DFT results

| formula | symmetry | method | remark | result | lab value |
|---|---|---|---|---|---|
| rhombohedral GeAs2Te4 | R-3m | r2SCAN and r2SCAN+rVV10 | has imaginary modes | optical dielectric constant 66.3; optical index n 8.14; refractive index anisotropy (Δn) 1.893; sub-bandgap reflectance 0.610; α_el 43.9 Å³ per formula unit; highest infrared-active longitudinal optical mode frequency 192 cm^-1 | - |
| monoclinic Sr2CuP2O8 | C2/m | HSE06 | - | optical dielectric constant 2.65; optical index n 1.63; refractive index anisotropy (Δn) 0.077; sub-bandgap reflectance 0.057; α_el 15.7 Å³ per formula unit | - |
| YPdTeO6 | P-31c | HSE06 | - | optical dielectric constant 4.50; optical index n 2.12; refractive index anisotropy (Δn) 0.313; sub-bandgap reflectance 0.129; α_el 14.8 Å³ per formula unit | - |
| rhombohedral InSe | - | r2SCAN and r2SCAN+rVV10 | - | optical dielectric constant 7.23; ionic contribution to the dielectric constant 2.44; optical index n 2.69; refractive index anisotropy (Δn) 0.066; sub-bandgap reflectance 0.210; α_el 9.49 Å³ per formula unit | electronic permittivity = 7.4 (in the basal plane) |
| BaZnOS | Cmcm | HSE06 | - | optical dielectric constant 4.53; optical index n 2.13; refractive index anisotropy (Δn) 0.142; sub-bandgap reflectance 0.130; α_el 10.1 Å³ per formula unit | - |
| Ba3SrSn4O12 | Pmmm | HSE06 | - | optical dielectric constant 4.02; optical index n 2.01; refractive index anisotropy (Δn) 0.001; sub-bandgap reflectance 0.112; α_el 33.3 Å³ per formula unit | - |
| half-Heusler SnPdHf | - | r²SCAN | - | optical dielectric constant 17.3; ionic contribution to the dielectric constant 4.05; optical index n 4.16; refractive index anisotropy (Δn) 0.000; sub-bandgap reflectance 0.375; α_el 12.7 Å³ per formula unit | - |
| TiP2S6 | Fdd2 | r2SCAN and r2SCAN+rVV10 | - | optical dielectric constant 5.89; ionic contribution to the dielectric constant 4.16; optical index n 2.43; refractive index anisotropy (Δn) 0.578; sub-bandgap reflectance 0.173; α_el 33.1 Å³ per formula unit | - |